DFT-HSE06 run on TlCuSe [P4/nmm] finished: formation energy = -0.35 eV/atom [experiment: formation enthalpy -80.5 kJ/mol (298 K, EMF)]
DFT-PBE run on Ta₃WB₃ [Cmcm] finished: volume = 12.2 Å³/atom
DFT-PBE run on kagome CoSn finished: volume = 17.1 Å³/atom
r2SCAN+rVV10 run on K₄Li₃As₇Te₇O₄₂ [P3] finished: volume = 13.8 Å³/atom
DFT-r2SCAN run on Ca₂Ir₉B₆ [R3̄m] finished: formation energy = -0.52 eV/atom
DFT-r2SCAN run on ZnCo₂O₃ [Cc] finished: current spin polarization along the optimal direction = 0.0 %, maximum altermagnetic spin splitting = 0.00 eV, average AM spin splitting = 0.000 eV, energy gain of the most stable altermagnetic configuration over the lowest non-altermagnetic one = -0.2 meV per magnetic atom
DFT-HSE06 run on K2AgAsSe4 [I-42m] finished: computed minimum direct band gap = 1.49 eV
DFT-PBE run on LiYPtSn [F4̄3m] finished: calculated density = 8.89 g cm⁻³, E_coh per atom = 4.54 eV/atom
DFT-r2SCAN run on Mn4FeH [I4/mmm] (remark: the magnetic order is undecided) finished: highest magnetic moment on any atom = 3.38 μB, μ_0M_s = 0.51 T, spin polarization ratio at the Fermi energy (absolute value) = 30 %
r2SCAN+rVV10 run on CaAl₂Se₄ [I4̄] finished: volume = 25.9 Å³/atom
r2SCAN+rVV10 run on RbNaNi₂F₆ [P4/mmm] finished: formation energy = -2.60 eV/atom
r2SCAN+U run on CoWO4·H2O [C2/m] finished: computed minimum direct band gap = 2.34 eV
DFT-r2SCAN run on Cu₂MgO₄ [I4₁/amd] finished: magnetization M = 0.00 Bohr magnetons per atom
r2SCAN+U run on BaFe(SO₄)₂ [R3̄] (remark: the magnetic order is undecided) finished: highest magnetic moment on any atom = 3.53 μB, μ_0M_s = 0.30 T, energetic preference for ferromagnetism over the lowest-lying alternative ordering = 0.0 meV per magnetic atom
DFT-r2SCAN run on ScHf2NbAu2 [P4/mmm] finished: calculated density = 12.58 g cm⁻³, E_coh per atom = 5.47 eV/atom, DOS at the Fermi level = 0.90 per eV per atom
vdW-DF3-opt2 run on Na2CuAlP2 [Ibam] finished: volume = 17.9 Å³/atom
DFT-PBEsol run on Ag₃Au₅S₄ [P2/m] finished: volume = 20.9 Å³/atom
DFT-r2SCAN run on NaCuMnS2 [P21/m] finished: magnetization M = 0.00 Bohr magnetons per atom
DFT-HSE06 run on Al₃B₂P₄O₁₆(PO₄) [I4̄] finished: computed minimum direct band gap = 8.11 eV
r2SCAN+rVV10 run on UZr₂O₆ [Pmmn] finished: calculated density = 7.97 g cm⁻³, decomposition energy ΔEd (compound minus competing phases) = 73 meV/atom, E_coh per atom = 7.59 eV/atom
r2SCAN+rVV10 run on CrTiO₃ [R3c] finished: calculated density = 4.96 g cm⁻³, E_coh per atom = 6.28 eV/atom, DOS at the Fermi level = 0.11 per eV per atom
r2SCAN+rVV10 run on KVMoCl₆ [P3] finished: calculated density = 2.74 g cm⁻³, decomposition energy ΔEd (compound minus competing phases) = 25 meV/atom, E_coh per atom = 3.85 eV/atom
r2SCAN+rVV10 run on paraelectric SbSI [Pnma] finished: volume = 30.1 Å³/atom [experiment: volume 29.73 Å³/atom (diffraction)]
DFT-PBE run on Na₅Hg₃ [Pbam] finished: magnetization M = 0.00 Bohr magnetons per atom
DFT-r2SCAN run on Mn₅Co₂PtAs₂ [P4₂/mmc] finished: formation energy = -0.39 eV/atom
DFT-r2SCAN run on Pt₃Au [R3̄m] finished: formation energy = 0.03 eV/atom
DFT-HSE06 run on ThTl2PbPo4 [P2/m] finished: computed energy gap = 1.12 eV
DFT-PBE run on ReMn₃ [Pm3̄n] finished: formation energy = 0.08 eV/atom
DFT-r2SCAN run on hexagonal BaTiO₃ [P6₃/mmc] finished: volume = 13.2 Å³/atom [experiment: volume 13.21 Å³/atom (296 K, diffraction)]
DFT-HSE06 run on LiH2PO4 [Fdd2] finished: computed minimum direct band gap = 7.72 eV, calculated density = 1.89 g cm⁻³, decomposition energy ΔEd (compound minus competing phases) = 55 meV/atom [experiment: LiH2PO4 (Pna21): density 2.03 g/cm³]
DFT-PBE run on Cs₂TiN₂ [Ibam] finished: volume = 26.4 Å³/atom
DFT-PBE run on Li₄BO₂I₃ [C2] finished: calculated density = 2.95 g cm⁻³, decomposition energy ΔEd (compound minus competing phases) = 52 meV/atom, E_coh per atom = 3.93 eV/atom